## potassium tritelluride in Immm
HSE results
theoretical band gap Eg: 1.29 eV

## La3LuO in Pm-3m
PBEsol, at 300 K with vibrations results
atomic volume at 300 K with phonon contributions (PBEsol): 26.35 Å³/atom

## Br3 Cl2 O4 Y1 in P-1
r²SCAN+rVV10 results
remark: without LO-TO splitting
maximum zone-center phonon frequency (no LO-TO splitting): 827 cm-1

## Ti2SnO5 (titanium tin oxide) in P21/c
r²SCAN with independent particles and HSE06's gap, at long wavelengths results
long-wavelength birefringence in the independent-particle approximation: 0.036
independent-particle refractive index in the long-wavelength limit: 2.40

## Na3ScAl2F12 in C2
r²SCAN results
remark: without LO-TO splitting
maximum zone-center phonon frequency (no LO-TO splitting): 688 cm-1

## intermetallic SrPb in Cmcm
r²SCAN+rVV10 results
cell volume per atom: 35.8 Å³/atom
experimental value: volume = 35.66 Å³/atom (diffraction)

## S4 Si1 Sn1 Sr1 in Ama2
r²SCAN+rVV10 results
cell volume per atom: 24.1 Å³/atom

## intermetallic Li12RaHg in Fm-3c
r²SCAN results
volumetric mass density: 2.45 g/cm^3
cohesive energy (E_coh): 1.56 eV/atom

## Zn2Ga2Te5 (zinc gallium telluride) in Imm2
r²SCAN results
cell volume per atom: 30.7 Å³/atom

## In4TaMoS4 (indium tantalum molybdenum sulfide) in P-6m2
rev-vdW-DF2 results
cell volume per atom: 21.9 Å³/atom

## Be1 O4 Rb2 Si1 in F-43m
PBE0 results
cell volume per atom: 13.5 Å³/atom

## ZrCoBi in F-43m
r²SCAN+rVV10 results
magnetic moment: 0.00 μB/atom